First-principles data

| formula | symmetry | case | theory | remark | result | experiment |
|---|---|---|---|---|---|---|
| AgCl3Mg | P-31m | - | DFT-PBEsol | without LO-TO splitting | highest-frequency Γ mode without LO–TO splitting 302 cm⁻¹ | - |
| fluorite-type platinum dialuminide | Fm-3m | uniaxial [111] strain of +2% | LAK | - | atomic volume 17.4 Å³/atom | unstrained PtAl2 (Fm-3m): volume = 17.20 Å³/atom (diffraction) |
| CsH4RbZn | Cmcm | - | DFT-PBEsol | - | electron band mass 0.35 m_0 | - |
| CuNbO3 | C2/m | uniaxial [001] strain of +1.5% | DFT-r2SCAN | doubtful | electron band mass 2.23 m_0 | - |
| HgPdY | P-62m | at the lattice parameters of YPdTl | DFT-PBEsol | - | theoretical VBM–CBM gap 0.00 eV | - |
| Re3TaTi | Fmm2 | -1.2% biaxial strain parallel to (001) | DFT-r2SCAN | - | atomic volume 15.3 Å³/atom | - |
| GeSi5 | P2/c | - | GFN1-xTB (tight binding) | - | atomic volume 22.4 Å³/atom | - |
| α-TeO2 | P41212 | +1% biaxial strain in the (001) plane | DFT-PBEsol | - | strong-absorption onset (α = 10 μm⁻¹) 3.044 eV; 589 nm reflectivity 22.23 %; index of refraction at 589 nm 2.785; 589 nm extinction coefficient 0.000; index of refraction at 193 nm 2.047; 193 nm extinction coefficient 1.559 | unstrained TeO2 (P41212): refractive index = 2.26 (at 633 nm) |
| As2In2Sr | R-3m | at the lattice parameters of SrAl2As2 | DFT-HSE06 | - | theoretical VBM–CBM gap 1.02 eV | - |
| Mg2TlY3 | P-3m1 | - | SevenNet-l3i5 (machine-learned potential) | - | E_form -0.24 eV atom⁻¹ | - |
| Ge4In2Sr3 | C2/m | - | DFT-r2SCAN | - | average first-shell bond length around the Sr site 3.377 Å | - |
| rutile tin dioxide | - | -1.5% biaxial strain parallel to (100) | r2SCAN+rVV10 | - | theoretical minimum vertical band gap 2.002 eV | unstrained SnO2 (rutile, P42/mnm): band gap = 3.8 eV (powder, UV-vis-NIR diffuse reflectance) |
| In5N2P2Sb | R3m | - | DFT-r2SCAN | - | length of lattice vector a 3.968 Å; cell length c 50.51 Å; ρ_calc 5.682 g/cm³; average nearest-neighbor distance 2.358 Å; shortest In–neighbor distance in the first coordination shell 2.140 Å; longest In–X distance (X = first-shell neighbor) 2.550 Å | - |
| Sc6AlGaO2 | Fmmm | - | DFT-PBEsol | - | atomic volume 16.5 Å³/atom | - |
| Li3NbS3Se | R3m | - | mTASK | - | electron band mass 2.24 m_0 | - |
| AlLa2 | Pnma | at the lattice parameters of La2Pt | DFT-r2SCAN | - | average nearest-neighbor distance 3.123 Å; avg. NN distance at the Al site (7 neighbors) 3.219 Å | - |
| C2Si3Sn | P3m1 | +0.75% biaxial strain parallel to (0001) | DFT-HSE06 | - | atomic volume 15.3 Å³/atom | - |
| Fe2Se9SnSr3 | P-3m1 | - | DFT-PBEsol | - | magnetic moment per atom 0.34 μB per atom | - |
| Fe4Pt4Ni | I4/mmm | at 4 GPa | HSE12 | - | magnetic moment per atom 1.77 μB per atom | - |
| Ge3NiPt2Zr3 | P3m1 | +1% biaxial strain parallel to (11-20) | DFT-r2SCAN | - | atomic volume 18.9 Å³/atom | - |
| Rb8SeSTe2 | P2/m | - | vdW-DF-C09 | - | theoretical VBM–CBM gap 1.71 eV | - |
| C14H12O8S4 | P-1 | - | DFT (LDA) | - | hole effective mass m_h* harmonically averaged over directions 2.154 m_0 | - |
| BrC7F4N | Pna21 | external pressure of 2 GPa | r2SCAN+D3(BJ) | - | theoretical minimum vertical band gap 3.258 eV | - |
| Al4As4BP | Imm2 | - | PET-MAD-S 1.6 (machine-learned potential) | without LO-TO splitting | highest-frequency Γ mode without LO–TO splitting 593 cm⁻¹ | - |